Calculated properties

- SrPtO3 (P6322): MACE-MPA-0 (machine-learned potential) compression modulus 84 GPa
- Al<sub>3</sub>BN<sub>2</sub>P<sub>2</sub> (P3m1): RPA@r²SCAN ΔH<sub>f</sub> -0.81 eV/atom
- WTi2O6 (C2): PBEsol unit-cell edge length a 10.01 Å, b lattice parameter 5.723 Å, lattice parameter c 6.522 Å, mass density 3.337 g/cc, mean nearest-neighbor separation 1.821 Å, conventional unit-cell parameter β 90.09 °
- α-Sr<sub>2</sub>VO<sub>4</sub> (I4/mmm): PBEsol cell volume per atom 12.8 Å3/atom [experiment: volume = 13.22 Å³/atom (diffraction)]
- HfMo<sub>3</sub>Se<sub>2</sub>Te<sub>6</sub> (P3m1), uniaxially strained by -2.4% along [0001]: rev-vdW-DF2 average DOS within approximately ±0.4 eV of the Fermi level 0.280 states/eV per atom
- Rb<sub>2</sub>KNbO<sub>4</sub> (I-42m): r2SCAN ΔH<sub>f</sub> -2.36 eV/atom
- FeCoPd<sub>4</sub>Cu<sub>10</sub> (C2/m): PBEsol Cu-site bond distance averaged over the first neighbor shell 2.540 Å
- MgMn<sub>5</sub>Se<sub>6</sub> (P-62m): PET-OMat-S (machine-learned potential) elastic constant C<sub>44</sub> 19.57 GPa, polycrystalline Poisson's ratio ν (Hill average) 0.379, isotropic aggregate V<sub>P</sub> 3.976 km s⁻¹, transverse acoustic velocity v<sub>T</sub> in polycrystalline form 1.758 km s⁻¹, Debye temperature (elastic) 203.6 K
- red lead (Pbam), P = 9 GPa: HISS m<sub>e</sub>* 0.48 mₑ
- As<sub>2</sub>InSe<sub>4</sub>Cl (C2/m): PET-OMat-S (machine-learned potential) cell volume per atom 26.1 Å3/atom
- InSn2TaO6 (Fm-3m): PBEsol ΔH<sub>f</sub> -1.79 eV/atom
- W<sub>2</sub>Se (C2/m): OFR2 (remark: doubtful: it includes the strain energy of another functional's geometry) ΔH<sub>f</sub> 0.09 eV/atom
- Pb<sub>4</sub>SnS<sub>4</sub>Te (R3m): rev-vdW-DF2 ΔH<sub>f</sub> -0.60 eV/atom
- C<sub>6</sub>H<sub>13</sub>ClN<sub>2</sub> (Cmc2<sub>1</sub>), P = 2 GPa: r²SCAN+D4 m<sub>e</sub>* 1.10 mₑ
- AuAg<sub>2</sub>SnBi (P3m1): SCAN+rVV10 average DOS within approximately ±0.2 eV of the Fermi level 0.416 states/eV per atom
- Cs<sub>2</sub>Te<sub>3</sub> (Cmc2<sub>1</sub>), +2% strain along the [100] axis, no transverse cell relaxation: PBEsol theoretical lowest direct bandgap 0.541 eV